Simulation summary

With GGA-PBEsol, we obtain for Chevrel-phase BaMo<sub>6</sub>S<sub>8</sub> (-0.5% biaxial strain in the (0001) plane) an atomic volume of 19 Å3/atom. As measured, unstrained BaMo6S8 (R-3) has a volume of 19.54 Å³/atom (177 K, diffraction).
Calculations on GaAl2N3 (Cm) (Cm order with 39% unlike pairs) with GGA-PBEsol (remark: doubtful: it includes the strain energy of another functional's geometry) yield an energy relative to the Cm ordering with 50% unlike pairs of 0.835 meV per atom.
Calculations on rhombohedral ordered Mg<sub>0.5</sub>Zn<sub>0.5</sub>O (R-3m, No. 166) (-3% biaxial strain in the (0001) plane) with HSE06@PBE yield a calculated energy band gap of 4.7 eV. As measured, Mg0.5Zn0.5O (alloy, P63mc) has a band gap of 4.5 eV (film).
Calculations on trigonal titanium disulfide (P-3m1, No. 164) with DFT-LDA yield an atomic volume of 17 Å3/atom. In the lab, TiS2 (P-3m1) shows a volume of 18.96 Å³/atom (diffraction).